DFT results

When tetragonal La1 Sb2 Sn1 (P4/nmm) is calculated with r²SCAN, the atomic volume is 30.1 A^3/atom.
We ran r2SCAN+rVV10 on trigonal Ag1 La1 Te2 (P3m1) and found that its atomic volume is 33.8 A^3/atom.
When tetragonal Lu1 Mn2 Si2 (I4/mmm) is calculated with r²SCAN, the atomic volume is 15.2 A^3/atom.
When Ni3RhGa3Ge (R3) is calculated with PBEsol, the atomic volume is 12.7 A^3/atom.
When trigonal Bi2 C1 Nb2 (P3̄m1) is calculated with r²SCAN, the atomic volume is 21.2 A^3/atom.
We ran r²SCAN on orthorhombic lanthanum nitride (LaN) (Pnma) and found that its atomic volume is 18.7 A^3/atom. As measured, LaN (Fm-3m) has a volume of 18.62 Å³/atom (diffraction).
When Cu3Au-type Pd₃Pb is calculated with r²SCAN, the atomic volume is 16.9 A^3/atom. As measured, it has a volume of 16.16 Å³/atom (diffraction).
When hexagonal Au1 La3 Mg3 Ni2 (P6̄) is calculated with r²SCAN, the atomic volume is 23.3 A^3/atom.
When CuBe2 (Fd-3m) is calculated with r²SCAN, the atomic volume is 8.8 A^3/atom.
We ran r²SCAN on hexagonal Au4 Rb1 Sn5 (P6₃/mmc) and found that its atomic volume is 26.8 A^3/atom.
We ran r²SCAN on tetragonal Cd1 F6 Sn1 Zn1 (P4̄2₁m) and found that its atomic volume is 14.4 A^3/atom.
When Ga2I3 (P21/c) is calculated with HSE06+D3, the atomic volume is 36.1 A^3/atom. When it is measured, the volume is 37.40 Å³/atom (diffraction).
We ran r2SCAN+rVV10 on tetragonal F2 Sr2 Te1 (I4/mmm) and found that its atomic volume is 22.4 A^3/atom.
We ran r²SCAN on hexagonal Ac1 Cu1 Si1 (P6₃/mmc) and found that its atomic volume is 23.3 A^3/atom.
We ran r²SCAN on monoclinic Fe2 P1 Si1 (P2₁) and found that its atomic volume is 10.7 A^3/atom.
We ran r²SCAN on orthorhombic Al1 Cu2 Ga1 Mg2 (Ama2) and found that its atomic volume is 15.3 A^3/atom.
We ran r2SCAN+rVV10 on monoclinic As2 Ge2 S1 (Cc) and found that its atomic volume is 23.4 A^3/atom.
We ran r²SCAN on LiBa2P (P63/mmc) and found that its atomic volume is 37.0 A^3/atom.
When trigonal Re4 Y1 Zr1 (P3̄m1) is calculated with PBE, the atomic volume is 18.2 A^3/atom.
When tetragonal O8 Te2 Th5 (I4/mmm) is calculated with r2SCAN+rVV10, the atomic volume is 18.1 A^3/atom.
When triclinic F22 Pb8 Zn3 (P1) is calculated with r²SCAN, the atomic volume is 14.7 A^3/atom.
We ran r²SCAN on β-Na₂ThF₆ and found that its atomic volume is 13.0 A^3/atom.
When cubic Ag1 Mg2 Pt1 (Fm3̄m) is calculated with LDA, the atomic volume is 15.8 A^3/atom.
When triclinic Br6 Cl1 Hf2 (P1̄) is calculated with vdW-DF-cx, the atomic volume is 30.3 A^3/atom.
We ran r²SCAN on CsNaPd4As4 (Pmc21) and found that its atomic volume is 23.5 A^3/atom.
When orthorhombic C2 Nd1 Ni1 (Amm2) is calculated with r²SCAN, the atomic volume is 13.2 A^3/atom.
We ran r²SCAN on ZrPt5GaAl (I4mm) and found that its atomic volume is 15.3 A^3/atom.
We ran r²SCAN on 2H-CuAlO2 (P63/mmc) and found that its atomic volume is 9.9 A^3/atom. As measured, CuAlO2 (P63/mmc) has a volume of 9.99 Å³/atom (diffraction).
We ran r²SCAN on orthorhombic Bi1 F6 K1 Sr1 (Cmcm) and found that its atomic volume is 16.3 A^3/atom.
When orthorhombic Ca5 S8 Sn2 (Immm) is calculated with r²SCAN, the atomic volume is 24.7 A^3/atom.
We ran r²SCAN on orthorhombic F6 K1 Rb1 Sr2 (Pmc2₁) and found that its atomic volume is 19.5 A^3/atom.
We ran r²SCAN on hexagonal Sn3 Y5 (P6₃/mcm) (without spin polarization) and found that its atomic volume is 28.6 A^3/atom. When Sn3 Y5 (P63/mcm) is measured, the volume is 28.03 Å³/atom (diffraction).